(101̄0)-oriented wurtzite InN surface, 6.2 Å film / GGA-PBE / CBM depth below vacuum 4.55 eV [measured: InN (P63mc): electron affinity 5.8 eV (approximate value)]
RuCoAl₂ intermetallic (No. 166), zinc-on-cobalt substitution, 1 in 8 / GGA-PBEsol / DOS within ~0.4 eV of EF 0.469 states/eV per atom
alpha-Pb₃V₂O₈, indium-on-lead substitution (8-fold site), 1 in 6 / GGA-PBEsol / a-axis lattice constant 9.333 Å / lattice parameter b 6.117 Å / c 7.359 Å / average distance from the dopant site to its 8 nearest neighbors 2.564 Å / relative variation of the volume per atom -2.360 %
ordered W₀.₅Mo₀.₅Se₂ (No. 8) / r2SCAN+D3(BJ) / a-axis lattice constant 13.15 Å / lattice parameter b 3.304 Å / c 5.724 Å / crystal density 8.036 g/cm³ / mean NN distance 2.526 Å / average distance from Mo to its 6 nearest neighbors 2.529 Å
GaN (Cmc21), Mg substituting for Ga, under -1.2% of biaxial strain in the (11-20) plane, 1 in 16 / DFT-LDA (remark: doubtful: it includes the strain energy of another functional's geometry) / substitutional energy 1.21 eV
SnGe (I-4m2), under +1.5% of biaxial strain in the (001) plane / GGA-PBEsol / a-axis lattice constant 4.385 Å / c 6.031 Å
Ga₄Te₂SeS (No. 156), neutral interstitial hydrogen atom, 32-atom cell, from the pure elements / PET-MAD-S 1.6+D3(BJ) (machine-learned potential) / defect formation enthalpy ΔHf 1.11 eV
ZrSiC₂ (No. 160), neutral carbon monovacancy (next to 1 Si), under +3.6% of biaxial strain in the (0001) plane (on the ordered crystal's own axes), 28-atom cell, from the pure elements / GGA-PBE (remark: doubtful: it includes the strain energy of another functional's geometry) / defect formation enthalpy ΔHf 1.18 eV
3R-Nb₂CS₂, freestanding sheet, 2 layers / PBE+D3(BJ) / work function 5.55 eV
TaWMo₃ intermetallic (No. 8) / EAM (force field) / bulk modulus 263 GPa
IrPtGe₂ (iridium platinum germanide) (No. 31) / GGA-PBEsol / DOS within ~0.2 eV of EF 0.150 states/eV per atom
rock-salt LaS (No. 225) / GGA-PBEsol / a-axis lattice constant 5.806 Å [measured: a = 5.852 Å (fcc)]
LiMg₂Ga intermetallic (No. 225) / r2SCAN+rVV10 (remark: doubtful: the k-mesh, or the interpolation on it, may be too coarse) / DOS within ~0.4 eV of EF 0.175 states/eV per atom
ordered In₀.₄Al₀.₆As (No. 44), germanium-on-arsenic substitution (site 1 of 3), 20% Ge / GGA-PBEsol / a-axis lattice constant 4.019 Å / lattice parameter b 20.89 Å / c 5.957 Å / average distance from the dopant site to its 4 nearest neighbors 2.587 Å / relative variation of the volume per atom 0.637 %
GaS (gallium sulfide) (No. 166), freestanding sheet, 2 layers / DFT-LDA / calculated band-gap energy 1.85 eV [measured: GaS (3-layer polytype, R-3m): band gap 2.55 eV (film, room-temperature photoluminescence)]
ordered Zr₀.₇₅Ti₀.₂₅N (No. 47), neutral interstitial hydrogen atom, 32-atom cell, from the pure elements / DFT-LDA (remark: doubtful: it includes the strain energy of another functional's geometry) / defect formation enthalpy ΔHf 1.04 eV
Sn₂Si (tin silicide) (No. 74) / r2SCAN meta-GGA / DOS within ~0.4 eV of EF 0.095 states/eV per atom
(101̄0)-oriented wurtzite SiC surface, 8.0 Å film, hydrogen-capped / GGA-PBE (remark: doubtful: it includes the strain energy of another functional's geometry) / γ (relative to bulk and molecular H₂) -0.071 J/m^2
Sc₂InN₃ (scandium indium nitride) (No. 12) / PET-OMat-S (machine-learned potential) / volume per atom 12.0 Å³/atom
SnPtSe₄ (tin platinum selenide) (No. 12), freestanding sheet, 2 layers / rev-vdW-DF2 / calculated band-gap energy 0.51 eV
NiAgCu₂ intermetallic (No. 119), (100) slab, 7.4 Å film / DFT-LDA (remark: doubtful: it includes the strain energy of another functional's geometry) / surface energy 1.86 J/m^2
AlInN2 (R3m), neutral N vacancy (next to 1 Al and 3 In), 28-atom cell / GGA-PBEsol / calculated widest DOS gap near the Fermi level EF 1.917 eV / calculated energy separation between the highest filled and lowest empty states 0.000 eV [measured: Al0.5In0.5N (alloy, wurtzite, P63mc): optical gap 2.56 eV (film, sputtered on sapphire, degenerate n-type 10^20-10^21 cm-3, Burstein-Moss shifted)]
IrPtSi₂ (iridium platinum silicide) (No. 31), (100) slab, 3.5 Å film / DFT-LDA (remark: doubtful: it includes the strain energy of another functional's geometry) / surface energy 1.79 J/m^2
(001)-oriented MoPt2-type VNi₂ surface, 3.8 Å film / DFT-LDA / DOS within ~0.2 eV of EF 1.978 states/eV per atom